Simulation summary

When CaReF6 (R-3) (-2.4% [0001] uniaxial strain, lateral dimensions fixed) is calculated with DFT-PBEsol, the largest on-site spin moment is 2.349 Bohr magnetons, the median optical transition energy is 10.77 eV, the E(ε) − E(0) is 1.659 meV atom⁻¹ and the stress along the uniaxial loading direction (positive for tension) is -0.648 GPa.

We ran DFT (LDA) on WRh2Al (P4/mmm) and found that its min. optical phonon freq. at Γ (imag. as negative) is 146.1 cm⁻¹.

When Fe3Pd2Ni (Imma) ((001) biaxial strain, ε = +1.6%) is calculated with DFT-r2SCAN, the net spin moment is 1.8 μB/atom.

When alpha-Bi2SeO5 is calculated with r2SCAN+rVV10, the average volume per atom is 16 A^3/atom. When it is measured, the volume is 15.91 Å³/atom (293 K, diffraction).

We ran rev-vdW-DF2 on GeI3 (R-3) ((10-10) biaxial strain, ε = +3%) and found that its theoretical minimum vertical band gap is 1.606 eV.

We ran PET-OMAD-S (machine-learned potential) on Y3ZrRh4 (P4/mmm) (+2% biaxial strain in (001), no Poisson relaxation) and found that its E(ε) − E(0) is 11.77 meV atom⁻¹ and its mean in-plane normal stress in the tension-positive convention is 4.825 GPa.

We ran rev-vdW-DF2 on TlNbOBr4 (C2) and found that its electron effective mass m* is 0.84 m₀.

When ScCoZn (Imma) ((100) biaxial strain, ε = +2%) is calculated with MS-B86bl, the density of states within about 0.2 eV of the Fermi energy is 0.592 states/eV per atom.

We ran DFT (LDA) on BaVO3 (Pm-3m) (+3% uniaxial strain along [111], other dimensions held) and found that its density of states within about 0.2 eV of the Fermi energy is 0.349 states/eV per atom.

When a free-standing 2D crystal of AgAs2BiSe6 is calculated with AM05, the electron effective mass m* is 0.12 m₀.

We ran DFT-HSE06 on CaPbSeO6 (P312) and found that its theoretical minimum vertical band gap is 3.402 eV.

We ran r2SCANh on anti-La2O3-type trimagnesium dinitride (+3% biaxial strain in (11-20), no Poisson relaxation) and found that its theoretical energy band gap is 2.6 eV. Measurements on unstrained Mg3N2 (Ia-3) find a band gap of 2.8 eV.